Calculations on GaSnBi2 (Fm-3m) with HSE06 yield a bulk modulus of 49 GPa.
Calculations on SrAg3Al2 (P6/mmm) (+3% strain along the [0001] axis, no transverse cell relaxation) with AM05 (remark: doubtful) yield an energy relative to the unstrained cell of 7.487 meV/atom.
With r2SCAN+D3(BJ), we obtain for C16H4F6P2S2 (P-1) a hole mass (harmonic mean over directions) of 2.483 m_e.
With LDA, we obtain for RhAgCu2 (Pmm2) (remark: doubtful: it includes the strain energy of another functional's geometry) a formation energy of 0.18 eV per atom.
With HSE06, we obtain for In2TeO6 (Cmce) a calculated smallest direct gap of 0.842 eV.
With HSE06, we obtain for CO2 (Fm-3m) (remark: doubtful: it includes the strain energy of another functional's geometry) an energy relative to the Cc structure of 3767 meV/atom.
With PBEsol, we obtain for TaCo3 (R-3m) a volume of 11.5 Å³ per atom. In experiments on it, the volume is 12.21 Å³/atom (diffraction).
With LDA+SOC, we obtain for Mn2SiGe (P2_1) a magnetic moment of 0.49 μB per atom. Experiment gives MnSi0.5Ge0.5 (alloy, B20 cubic chiral, P213) a saturation moment per atom of 0.5 μB (high-field magnetization).
Calculations on Ge3Si2C (P3m1) (sheared by +4.5% between the [11-20] and [0001] axes) with PBEsol yield a density of states within about 0.2 eV of the Fermi level of 0.134 states/eV per atom, an energy relative to the unstrained cell of 5.797 meV/atom and a shear stress of 2.294 GPa.
With vdW-DF3-opt2, we obtain for PdGe (Cmcm) a calculated band gap of 0.00 eV.
With PBEsol, we obtain for B19 TiAu martensite (-1.5% uniaxial strain parallel to [010]) a volume of 16.2 Å³ per atom. In the lab, unstrained TiAu (Pm-3m) shows a volume of 17.23 Å³/atom (diffraction).
Calculations on FeCoC (P2/m) (parallel (FM) spin order) with LDA yield a largest spin moment on one atom of 0.980 μB.
Calculations on TaSn3S5Te3 (P3m1) with r2SCAN+D3(BJ) yield a density of states within about 0.4 eV of the Fermi level of 0.548 states/eV per atom.
Calculations on rutile SnO2 (P42/mnm) with GLLB-SC yield a calculated band gap of 3.22 eV. Experiment gives it a band gap of 3.6 eV (bulk).
Calculations on CoOF (P41212) with r2SCAN (remark: not the ground state) yield a magnetic moment of 0.69 μB per atom.
With AM05, we obtain for YCuSi (P4/nmm) (at p = 1.5 GPa) a density of states within about 0.2 eV of the Fermi level of 0.395 states/eV per atom.